{"compound": "CoGaGe", "system": "(110) film, ~10 Å thick, indexed on the ordered crystal's axes, outermost Co replaced by Fe", "method": "AM05", "electronic density of states near the Fermi level (within about 0.2 eV) [states/eV per atom]": 0.800, "electron spin polarization in an energy window around EF [%]": -26.31, "largest on-site spin moment [μ_B]": 1.741}
{"compound": "CuAu5Sn4", "space_group": "I4", "method": "r2SCAN meta-GGA", "electronic density of states near the Fermi level (within about 0.2 eV) [states/eV per atom]": 0.404}
{"compound": "Ru3Ir2NiAl2", "space_group": "P4/mmm", "system": "(110) surface, 5.8 Å film", "method": "optB88-vdW", "electronic density of states near the Fermi level (within about 0.2 eV) [states/eV per atom]": 1.124}
{"compound": "hexagonal Mg4IrPtIn2 (11-20)", "space_group": "P-6m2, no. 187", "system": "slab thickness = 9.2 Å", "method": "r2SCAN meta-GGA", "remark": "doubtful", "electronic density of states near the Fermi level (within about 0.2 eV) [states/eV per atom]": 0.472}
{"compound": "cubic PdAgZn2", "space_group": "Fm-3m, no. 225", "method": "rev-vdW-DF2", "electronic density of states near the Fermi level (within about 0.2 eV) [states/eV per atom]": 0.304, "mean carrier speed at the Fermi energy [10⁵ m/s]": 11.64}
{"compound": "tetragonal Ir2CoZn", "space_group": "I-4m2, no. 119", "method": "HSE12s", "electronic density of states near the Fermi level (within about 0.2 eV) [states/eV per atom]": 0.550, "mean carrier speed at the Fermi energy [10⁵ m/s]": 3.375}
{"compound": "Ru2Co2NiSi10", "system": "(110) film, ~9 Å thick, indexed on the ordered crystal's axes, outermost Co replaced by Ir", "method": "DFT-LDA", "electronic density of states near the Fermi level (within about 0.2 eV) [states/eV per atom]": 0.345}
{"compound": "tetragonal IrRh2Pt", "space_group": "P4/mmm, no. 123", "method": "r²SCAN+SOC", "electronic density of states near the Fermi level (within about 0.2 eV) [states/eV per atom]": 1.078, "mean carrier speed at the Fermi energy [10⁵ m/s]": 4.447}
{"compound": "YGa6", "space_group": "P4/nbm", "system": "(101) surface, 11.6 Å film", "method": "r2SCAN meta-GGA", "remark": "doubtful", "electronic density of states near the Fermi level (within about 0.2 eV) [states/eV per atom]": 0.256}
{"compound": "monoclinic TiAu9 (010)", "space_group": "C2/m, no. 12", "system": "slab thickness = 8.0 Å", "method": "HSE06 hybrid DFT", "electronic density of states near the Fermi level (within about 0.2 eV) [states/eV per atom]": 0.427}
{"compound": "BaFeN3", "space_group": "C2/m", "system": "(010) surface, 4.4 Å film", "method": "WC", "electronic density of states near the Fermi level (within about 0.2 eV) [states/eV per atom]": 0.425, "electron spin polarization in an energy window around EF [%]": -51.61, "largest on-site spin moment [μ_B]": 0.277}
{"compound": "CaPtPdGa5", "space_group": "Imm2", "method": "OFR2", "electronic density of states near the Fermi level (within about 0.2 eV) [states/eV per atom]": 0.286}
{"compound": "trigonal La3BiSe2 (10-10)", "space_group": "P-3m1, no. 164", "system": "slab thickness = 15.2 Å", "method": "DFT-LDA", "electronic density of states near the Fermi level (within about 0.2 eV) [states/eV per atom]": 0.551}
{"compound": "hexagonal TiTaAl (10-10)", "space_group": "P63/mmc, no. 194", "system": "slab thickness = 3.9 Å", "method": "r2SCAN meta-GGA", "electronic density of states near the Fermi level (within about 0.2 eV) [states/eV per atom]": 1.049}
{"compound": "Mg2Au3Bi", "space_group": "P4/mmm", "system": "(110) surface, 4.7 Å film", "method": "HSE12s", "remark": "doubtful", "electronic density of states near the Fermi level (within about 0.2 eV) [states/eV per atom]": 0.483}
{"compound": "rhombohedral Bi3S4", "space_group": "R-3m, no. 166", "method": "HSEsol", "electronic density of states near the Fermi level (within about 0.2 eV) [states/eV per atom]": 0.293}
{"compound": "orthorhombic LaNi2Zn5 (010)", "space_group": "Immm, no. 71", "system": "slab thickness = 10.8 Å", "method": "r2SCAN meta-GGA", "electronic density of states near the Fermi level (within about 0.2 eV) [states/eV per atom]": 0.501}
{"compound": "Mg2Y3", "space_group": "P4/mmm", "method": "r2SCAN meta-GGA", "electronic density of states near the Fermi level (within about 0.2 eV) [states/eV per atom]": 1.222}
{"compound": "trigonal BaLaPd2P2", "space_group": "P-3m1, no. 164", "method": "r2SCAN meta-GGA", "electronic density of states near the Fermi level (within about 0.2 eV) [states/eV per atom]": 0.245}
{"compound": "orthorhombic La2In (010)", "space_group": "Pnma, no. 62", "system": "slab thickness = 11.1 Å", "method": "HSEsol", "electronic density of states near the Fermi level (within about 0.2 eV) [states/eV per atom]": 1.122}
{"compound": "SrCaAuAg", "system": "(110) film, about 8 Å thick", "method": "MS-PBEl", "electronic density of states near the Fermi level (within about 0.2 eV) [states/eV per atom]": 0.651}
{"compound": "tetragonal BaMn2Ge2", "space_group": "I4/mmm, no. 139", "method": "r2SCAN meta-GGA", "electronic density of states near the Fermi level (within about 0.2 eV) [states/eV per atom]": 0.620, "electron spin polarization in an energy window around EF [%]": -2.17, "largest on-site spin moment [μ_B]": 3.273, "experimental value": "ordered moment 3.6 μB (for Mn, 2 K, neutron diffraction)"}
{"compound": "MnP-type zirconium monotelluride (110)", "system": "slab thickness = 6.7 Å", "method": "HSE06 hybrid DFT", "remark": "doubtful: the cells may differ in a second way, such as a distortion that only some of them made, so their differences needn't come from the stated change", "electronic density of states near the Fermi level (within about 0.2 eV) [states/eV per atom]": 0.469}
{"compound": "Pt3Zn2", "system": "(0001) film, t_film ≈ 11 Å, surface ∥ parent {111}_cubic, outermost Pt → Ni", "method": "r2SCAN meta-GGA", "electronic density of states near the Fermi level (within about 0.2 eV) [states/eV per atom]": 0.704}
{"compound": "SrCa3Zn", "space_group": "Cm", "method": "DFT (PBEsol)", "electronic density of states near the Fermi level (within about 0.2 eV) [states/eV per atom]": 1.295, "G_VRH [GPa]": 7.91, "Young's modulus (Voigt–Reuss–Hill average) [GPa]": 20.96, "νH": 0.325, "speed of sound (longitudinal, polycrystalline) [km s⁻¹]": 3.499, "transverse elastic wave velocity in the polycrystal [km s⁻¹]": 1.782}
{"compound": "rhombohedral Hf2GaC (11-20)", "space_group": "R-3m, no. 166", "system": "slab thickness = 4.9 Å", "method": "DFT (PBEsol)", "electronic density of states near the Fermi level (within about 0.2 eV) [states/eV per atom]": 0.690}
{"compound": "CoAlGe", "space_group": "P4/nmm", "method": "optB86b-vdW", "electronic density of states near the Fermi level (within about 0.2 eV) [states/eV per atom]": 0.430, "electron spin polarization in an energy window around EF [%]": 24.82, "largest on-site spin moment [μ_B]": 0.464}
{"compound": "hexagonal Ca2Cu3Ga (10-10)", "space_group": "P63/mmc, no. 194", "system": "slab thickness = 4.6 Å", "method": "HISS", "electronic density of states near the Fermi level (within about 0.2 eV) [states/eV per atom]": 0.503}
{"compound": "tetragonal Zr2PtGe2", "space_group": "P4/mbm, no. 127", "method": "HISS", "electronic density of states near the Fermi level (within about 0.2 eV) [states/eV per atom]": 0.378}
{"compound": "tetragonal Ti5Sb3 (101)", "space_group": "I4/mcm, no. 140", "system": "slab thickness = 7.2 Å", "method": "DFT (PBEsol)", "electronic density of states near the Fermi level (within about 0.2 eV) [states/eV per atom]": 1.122}
{"compound": "hexagonal Sc4InGeC2", "space_group": "P-6m2, no. 187", "method": "HSE06 hybrid DFT", "electronic density of states near the Fermi level (within about 0.2 eV) [states/eV per atom]": 0.201}
{"compound": "rhombohedral Ca4RhAg3 (10-10)", "space_group": "R-3m, no. 166", "system": "slab thickness = 5.8 Å", "method": "HSEsol", "electronic density of states near the Fermi level (within about 0.2 eV) [states/eV per atom]": 0.419}